Cs$_2$RuBr$_5$Cl (I4mm, no. 107) by hybrid DFT (HSE06) => maximum site-projected spin moment 1.556 μB
Sr2Fe2OSe2F2 (I4/mmm), at 8 GPa by DFT (r2SCAN) => maximum site-projected spin moment 3.402 μB
NiSnF$_6$ (R$\bar{3}$, no. 148), at 10 GPa by r2SCAN+rVV10 => maximum site-projected spin moment 1.752 μB
BaSrCrTaO$_6$ (F$\bar{4}$3m, no. 216), at 4 GPa by hybrid DFT (HSE06) (remark: not the ground state) => maximum site-projected spin moment 2.559 μB
NiRe$_2$O$_8$ (P$\bar{3}$m1, no. 164) by r2SCAN+rVV10+SOC => maximum site-projected spin moment 1.697 μB, largest orbital moment magnitude on any atom 0.111 μB
Sr2MnO4 (I4/mmm), +2.4% biaxial strain in the (100) plane, other dimensions held by hybrid DFT (HSE06) (remark: not the ground state) => maximum site-projected spin moment 2.689 μB, strain energy E$_s$ 13.76 meV/atom, mean biaxial stress (tension positive) 6.731 GPa [measured: unstrained Sr2MnO4 (K2NiF4 type, I4/mmm): ordered moment 2.42 μB (for Mn, along c, neutron diffraction)]
VTe$_2$ (P$\bar{6}$m2, no. 187) by DFT (LDA) => maximum site-projected spin moment 1.065 μB
Ca$_5$VO$_6$ (C2/m, no. 12), +2% uniaxial strain along [010], other dimensions held by r2SCANh (remark: not the ground state) => maximum site-projected spin moment 2.460 μB, strain energy E$_s$ 3.728 meV/atom, uniaxial stress (tension positive) 4.516 GPa
Ba$_2$FeTaO$_6$ (Fm$\bar{3}$m, no. 225) by DFT (r2SCAN) (remark: not the ground state) => maximum site-projected spin moment 4.092 μB
SnFe$_2$I$_6$ (C2/m, no. 12) by BEEF-vdW => maximum site-projected spin moment 3.386 μB
RuAlCl$_6$ (R$\bar{3}$m, no. 166), +2% uniaxial strain along [0001] by rVV10 (remark: not the ground state) => maximum site-projected spin moment 0.750 μB, strain energy E$_s$ 2.384 meV/atom, uniaxial stress (tension positive) 1.283 GPa
Tl$_2$VF$_6$ (Fm$\bar{3}$m, no. 225), +0.8% uniaxial strain along [111] by PBEsol+SOC => maximum site-projected spin moment 0.962 μB, largest orbital moment magnitude on any atom 0.068 μB
NiSnO$_2$ (P6$_3$/mmc, no. 194) by DFT-PBEsol (remark: not the ground state; doubtful: two programs disagree under PBEsol) => maximum site-projected spin moment 0.919 μB
2H-VS2 (P63/mmc) by hybrid DFT (HSE06) => maximum site-projected spin moment 1.087 μB
LiRuBr4 (I-4) by r2SCAN0 (remark: doubtful: a missing or small moment may come from starting with too little spin, or none) => maximum site-projected spin moment 0.805 μB
NdHI$_2$ (P6$_3$/mmc, no. 194), +0.75% shear strain between [11-20] and [0001] by rVV10 => maximum site-projected spin moment 2.897 μB, strain energy E$_s$ 0.035 meV/atom, σ$_{shear}$ 0.067 GPa
Ba2RuTlO6 (Fm-3m) by v2-sregTM (remark: not the ground state) => maximum site-projected spin moment 1.958 μB
BaNdN (P4/nmm, no. 129) by DFT-PBEsol => maximum site-projected spin moment 2.889 μB
SrEuCu$_2$As$_2$ (P$\bar{3}$m1, no. 164) by hybrid DFT (HSE06) => maximum site-projected spin moment 6.972 μB
PVO$_4$ (I4$_1$/amd, no. 141) by PBEsol+SOC => maximum site-projected spin moment 1.896 μB, largest orbital moment magnitude on any atom 0.063 μB [measured: PVO4 (Cmcm): ordered moment 0.8 μB (for V, at 2 K, by neutron diffraction, on a powder)]
OsNO2F6 (Cmmm), at 6 GPa by HSE06+D3(BJ) (remark: doubtful: differences from other cells or methods may come from unequal k-meshes, smearings or other settings) => maximum site-projected spin moment 1.690 μB
Zn$_2$MnI$_6$ (P$\bar{3}$1m, no. 162) by r2SCAN+rVV10 => maximum site-projected spin moment 4.607 μB
CoPb$_2$I$_6$ (C2/m, no. 12) by HISS => maximum site-projected spin moment 2.733 μB
ScVO$_2$Cl$_2$ (Pmm2, no. 25) by HSE06+D3(BJ) => maximum site-projected spin moment 1.670 μB